Simulation summary

[r2SCAN] RuZn₃ (space group I4/mmm): cell volume per atom = 13.5 Å³ per atom; vs measured: volume = 13.80 Å³/atom (293 K, diffraction)